Simulation summary

When In4P3As [R3m] is calculated with DFT-PBEsol (remark: doubtful), the lattice thermal conductivity across the c axis at 300 K is 28.29 W/(m K).

We ran DFT-PBEsol on GeO4Ti [I-4m2] (+1.2% biaxial strain in the (001) plane) (remark: doubtful) and found that its lattice thermal conductivity across the c axis at 300 K is 21.40 W/(m K) and its mean lattice thermal conductivity at 300 K with a single isotope of each element is 19.93 W/(m K).

We ran DFT-PBEsol on anatase (titania) (remark: doubtful: two programs disagree under PBEsol) and found that its lattice thermal conductivity across the c axis at 300 K is 10.94 W/(m K) and its mean lattice thermal conductivity at 300 K with a single isotope of each element is 9.485 W/(m K). As measured, TiO2 (I41/amd) has a thermal conductivity of 13.9 W/(m K) (film, 345 nm, in the basal plane, 295 K, beam-offset time-domain thermoreflectance).

We ran DFT-r2SCAN on CaAg2SnSe4 [I-4] (remark: doubtful) and found that its lattice thermal conductivity across the c axis at 300 K is 0.358 W/(m K).

When A-type yttria (+2.25% uniaxial strain along [1-100]) is calculated with DFT-PBEsol (remark: doubtful: two programs disagree under PBEsol), the lattice thermal conductivity across the c axis at 300 K is 5.240 W/(m K). Experimentally, unstrained Y2O3 (Ia-3) has a thermal conductivity of 14 W/(m K) (293 K).

We ran DFT-PBEsol on GaBN2 [P-4m2] and found that its lattice thermal conductivity across the c axis at 300 K is 95.19 W/(m K) and its mean lattice thermal conductivity at 300 K with a single isotope of each element is 98.76 W/(m K).

When KSbZn [P6_3/mmc] is calculated with DFT-PBEsol (remark: doubtful), the lattice thermal conductivity across the c axis at 300 K is 3.861 W/(m K).

We ran DFT-PBEsol on cadmoselite (cadmium selenide) (+2.25% shear strain between [1-100] and [0001]) (remark: doubtful) and found that its lattice thermal conductivity across the c axis at 300 K is 6.977 W/(m K). In experiments on unstrained CdSe (hexagonal, point group 6mm, P63mc), the thermal conductivity is 6.2 W/(m K) (single crystal, in the basal plane, 293 K).

We ran DFT-r2SCAN on SnTe4Ti [I-4] (remark: doubtful) and found that its lattice thermal conductivity across the c axis at 300 K is 0.462 W/(m K).

When ordered CdSe0.5S0.5 [P-4m2] (3 + 3 superlattice) is calculated with DFT-PBEsol, the lattice thermal conductivity across the c axis at 300 K is 7.325 W/(m K).

We ran DFT-r2SCAN on ferroelectric lithium tantalate (at 15 GPa) (remark: doubtful) and found that its lattice thermal conductivity across the c axis at 300 K is 11.00 W/(m K). When LiTaO3 (R3c) at ambient pressure is measured, the thermal conductivity is 4.4 W/(m K) (298 K).

We ran DFT-PBEsol on Ga3O7P [R3m] (remark: doubtful) and found that its lattice thermal conductivity across the c axis at 300 K is 6.686 W/(m K) and its mean lattice thermal conductivity at 300 K with a single isotope of each element is 6.647 W/(m K).

When hexagonal lithium peroxide [P6_3/mmc] is calculated with DFT-r2SCAN, the lattice thermal conductivity across the c axis at 300 K is 7.672 W/(m K).

When rhombohedral LAO (+2.4% biaxial strain in the (10-10) plane) is calculated with DFT-PBEsol (remark: doubtful: a label or description may not fit the structure that was computed), the lattice thermal conductivity across the c axis at 300 K is 7.556 W/(m K) and the lattice thermal conductivity along the c axis at 300 K is 7.538 W/(m K). When unstrained LaAlO3 (R-3c) is measured, the thermal conductivity is 9 W/(m K) (295 K) and the thermal conductivity is 0.32 W/(cm K) (single crystal, substrate at superconducting YBCO bolometer operating temperature).

When AlB3Ga3N7 [R3m] (at 4 GPa) is calculated with DFT-PBEsol (remark: doubtful: two programs disagree under PBEsol), the lattice thermal conductivity across the c axis at 300 K is 11.59 W/(m K) and the mean lattice thermal conductivity at 300 K with a single isotope of each element is 13.91 W/(m K).

We ran DFT-r2SCAN on AgCuHgSiSe4 [I-4] (remark: doubtful) and found that its lattice thermal conductivity across the c axis at 300 K is 0.772 W/(m K).

When ordered Si0.125Ge0.875 [R3] is calculated with DFT-r2SCAN (remark: doubtful; metallic, and in good metals electrons carry most of the heat; the lattice part leaves out scattering by electrons, so may be too high), the lattice thermal conductivity across the c axis at 300 K is 12.87 W/(m K).

We ran DFT-r2SCAN on 2H-CuGaO2 [P63/mmc] (remark: doubtful) and found that its lattice thermal conductivity across the c axis at 300 K is 22.99 W/(m K).

We ran DFT-PBEsol on Cd4Hg2SeTe5 [P3m1] (remark: doubtful) and found that its lattice thermal conductivity across the c axis at 300 K is 1.833 W/(m K).

When AsB3N2 [I-4m2] (+2.25% uniaxial strain along [110]) is calculated with DFT-r2SCAN (remark: doubtful: two programs disagree under PBEsol), the lattice thermal conductivity across the c axis at 300 K is 84.64 W/(m K).

When NaLiAl2O4 [R-3m] (1 + 1 superlattice) is calculated with DFT-r2SCAN, the lattice thermal conductivity across the c axis at 300 K is 25.07 W/(m K) and the lattice thermal conductivity along the c axis at 300 K is 6.625 W/(m K).

When tetragonal PTO (+2% uniaxial strain along [100]) is calculated with DFT-PBEsol (remark: doubtful: two programs disagree under PBEsol), the lattice thermal conductivity across the c axis at 300 K is 4.582 W/(m K). As measured, unstrained PbTiO3 (P4mm) has a thermal conductivity of 2 W/(m K) (single crystal).

We ran DFT-PBEsol on Cs2Li2SSe [P4mm] (remark: doubtful) and found that its lattice thermal conductivity across the c axis at 300 K is 1.628 W/(m K).

We ran DFT-PBEsol on ordered Mg0.5Hg0.5Te [P-4m2] and found that its lattice thermal conductivity across the c axis at 300 K is 1.748 W/(m K) and its lattice thermal conductivity along the c axis at 300 K is 1.279 W/(m K).